## ordered In0.5Ga0.5P0.5As0.5 [Pmm2], -1% (100) biaxial strain
PBE+D3(BJ) results
E(ε) − E(0): 2.059 meV atom⁻¹
average in-plane normal stress (+ tensile, − compressive): -1.369 GPa

## BaAl2HfO6 [R32]
vdW-DF-C09 results
remark: doubtful: it includes the strain energy of another functional's geometry
formation energy from the elements: -3.31 eV atom⁻¹

## ordered In0.5Ga0.25Al0.25Sb [R3m]
MACE-MPA-0 (machine-learned potential) results
Voigt–Reuss–Hill shear modulus: 20.43 GPa
Young's modulus E in the Hill approximation: 53.12 GPa
stiffness matrix element C11: 76.84 GPa
stiffness matrix element C12: 30.15 GPa
stiffness matrix element C13: 25.14 GPa
stiffness matrix element C33: 84.70 GPa

## LiMg7 [P-6m2], +0.5% (0001) biaxial strain
DFT (PBEsol) results
minimum optical phonon frequency ω_min at the Γ point (imaginary modes negative): 99.63 1/cm

## V4Ru11Ge5 [R-3m]
DFT (PBE) results
net spin moment: 0.08 Bohr magnetons per atom

## MgAl [R-3m]
WC results
density of states within about 0.2 eV of the Fermi energy: 0.397 states/eV per atom
mean Fermi speed: 11.99 10⁵ m/s

## ZnGa2PbO6 [P-6m2]
r2SCAN meta-GGA results
formation energy from the elements: -1.20 eV atom⁻¹

## PtCrO2 [C2/m]
MACE-MPA-0 (machine-learned potential) results
remark: doubtful
B_0: 208 GPa

## half-Heusler LiMgP [F-43m], +1% uniaxial strain along [110]
r2SCAN meta-GGA results
cell volume per atom: 18.0 Å³/atom

## Sn2PtS5Se [P3m1], -1% strain applied along the [0001] axis
r²SCAN+rVV10 results
theoretical minimum direct band gap: 1.593 eV

## β-Si3N4, initial structure: P63
PBE+D3(BJ) results
cell volume per atom: 10.5 Å³/atom
experiment: volume 10.42 Å³/atom (diffraction)

## CsLaAl2As2 [Pm]
PBE+D4 results
formation energy from the elements: -0.41 eV atom⁻¹